DFT results

Calculations on tetragonal Zn₃Cu₂Ta (P4/mmm) with MS2 yield a density of states within about 0.2 eV of the Fermi energy of 0.370 states/eV per atom. Calculations on La2Rh (R-3m) (-0.8% biaxial strain in the (0001) plane) with MS2 yield a density of states within about 0.2 eV of the Fermi energy of 1.064 states/eV per atom and a ⟨vF⟩ of 3.390 10⁵ m/s. Calculations on hexagonal Al₂Pt₄TiY (P-6m2) with SCAN yield a density of states within about 0.2 eV of the Fermi energy of 0.621 states/eV per atom. Calculations on cubic Au₇V (Fm-3m) with r²SCAN yield a density of states within about 0.2 eV of the Fermi energy of 0.494 states/eV per atom, a spin polarisation in the vicinity of the Fermi level of 26.88 % and a maximum spin magnetic moment on a single atom of 2.837 μ_B. With HSE, we obtain for rhombohedral In₂SnS₂Te₂ (R3m) a density of states within about 0.2 eV of the Fermi energy of 0.224 states/eV per atom. With r²SCAN, we obtain for orthorhombic AlYGe (Cmcm) a density of states within about 0.2 eV of the Fermi energy of 0.242 states/eV per atom, a ħω_p (directional average) of 3.529 eV and a ρ0λ averaged over transport directions of 26.06 10⁻¹⁶ Ω m². Calculations on tetragonal indium monophosphide (I4/m) (at a pressure of 0.5 GPa) with SOGGA yield a density of states within about 0.2 eV of the Fermi energy of 0.380 states/eV per atom. With GGA-PBEsol, we obtain for In3Ga2Bi2 (C2/m) a density of states within about 0.2 eV of the Fermi energy of 0.425 states/eV per atom. With GGA-PBEsol, we obtain for tetragonal SnMnAg₂Se₄ (I-42m) (using the Ag₂CdSnSe₄ cell parameters) a density of states within about 0.2 eV of the Fermi energy of 0.149 states/eV per atom, a spin polarisation in the vicinity of the Fermi level of 31.47 % and a maximum spin magnetic moment on a single atom of 4.195 μ_B. With N12, we obtain for rock salt tantalum(IV) carbide (Fm-3m) (biaxially strained by +1.6% in the (110) plane) a density of states within about 0.2 eV of the Fermi energy of 0.312 states/eV per atom, a ⟨vF⟩ of 9.448 10⁵ m/s, a ħω_p (directional average) of 8.242 eV, a ρ0λ averaged over transport directions of 7.003 10⁻¹⁶ Ω m² and an average of the two in-plane principal stresses (tension taken as positive) of 10.95 GPa. When unstrained TaC (Fm-3m) is measured, the plasma energy is 7.9 eV (fit to optical phase data). Calculations on L12 MnNi3 (Pm-3m) with rSCAN yield a density of states within about 0.2 eV of the Fermi energy of 0.498 states/eV per atom, a ⟨vF⟩ of 4.587 10⁵ m/s, a spin polarisation in the vicinity of the Fermi level of -27.80 % and a maximum spin magnetic moment on a single atom of 3.611 μ_B. In experiments on it, the ordered moment is 3.18 μB (Cu3Au type, ordered, for Mn, 298 K, neutron diffraction). Calculations on trigonal YCa₂S₃ (P-3m1) (uniaxially strained by +3% along [0001]) with LDA yield a density of states within about 0.2 eV of the Fermi energy of 0.205 states/eV per atom, a strain energy of 5.726 meV atom⁻¹ and a uniaxial stress (+ tensile, − compressive) of 3.017 GPa. With GGA-PBEsol, we obtain for monoclinic Sc₃SeS (P2/m) a density of states within about 0.2 eV of the Fermi energy of 0.883 states/eV per atom, a Hill shear modulus of 44.64 GPa, a Young's modulus (Voigt–Reuss–Hill average) of 113.4 GPa, a Poisson's ratio (Voigt–Reuss–Hill average) of 0.270, a polycrystalline longitudinal sound velocity of 5.887 km s⁻¹ and a speed of sound (shear waves, polycrystal) of 3.306 km s⁻¹. With HSEsol+SOC, we obtain for hexagonal AlPd₂Y (P6₃/mmc) a density of states within about 0.2 eV of the Fermi energy of 0.506 states/eV per atom. Calculations on Sc4InSiC2 (P-6m2) (on the lattice of Sc4InGeC2) with r²SCAN+SOC yield a density of states within about 0.2 eV of the Fermi energy of 0.371 states/eV per atom. Calculations on hexagonal Co₂Ru₃W (P-6m2) with HSE yield a density of states within about 0.2 eV of the Fermi energy of 0.593 states/eV per atom, a spin polarisation in the vicinity of the Fermi level of -21.90 % and a maximum spin magnetic moment on a single atom of 2.382 μ_B. With r²SCAN, we obtain for hexagonal Zn₂CuGe (P6₃/mmc) (using the IrZn₂Ge cell parameters) a density of states within about 0.2 eV of the Fermi energy of 0.301 states/eV per atom. With GGA-PBEsol, we obtain for tetragonal Pd₂YSi₂ (I4/mmm) a density of states within about 0.2 eV of the Fermi energy of 0.498 states/eV per atom, a Hill shear modulus of 58.34 GPa, a Young's modulus (Voigt–Reuss–Hill average) of 154.3 GPa, a C11 of 212.0 GPa, a C12 of 77.22 GPa and a C13 of 127.9 GPa. With TM, we obtain for cubic ZnCo₂Nb (Fm-3m) a density of states within about 0.2 eV of the Fermi energy of 0.507 states/eV per atom, a ⟨vF⟩ of 2.656 10⁵ m/s, a spin polarisation in the vicinity of the Fermi level of 87.58 % and a maximum spin magnetic moment on a single atom of 0.635 μ_B. Calculations on Sc4HfAg (P4/mmm) with WC yield a density of states within about 0.2 eV of the Fermi energy of 1.539 states/eV per atom. With HISS+SOC, we obtain for orthorhombic Cu₅Au₃ (Cmmm) (biaxially strained by +2.4% in the (001) plane) a density of states within about 0.2 eV of the Fermi energy of 0.187 states/eV per atom, a strain energy of 5.450 meV atom⁻¹ and an average of the two in-plane principal stresses (tension taken as positive) of 2.634 GPa. With GGA-PBEsol, we obtain for L10 InMg a density of states within about 0.2 eV of the Fermi energy of 0.379 states/eV per atom and a ⟨vF⟩ of 13.29 10⁵ m/s. With WC, we obtain for trigonal ordered Sn₀.₅Ge₁.₅C (P3m1) (at a pressure of 7.5 GPa) a density of states within about 0.2 eV of the Fermi energy of 0.162 states/eV per atom. Calculations on tetragonal KSe₈ (I4/mmm) with HISS yield a density of states within about 0.2 eV of the Fermi energy of 0.447 states/eV per atom.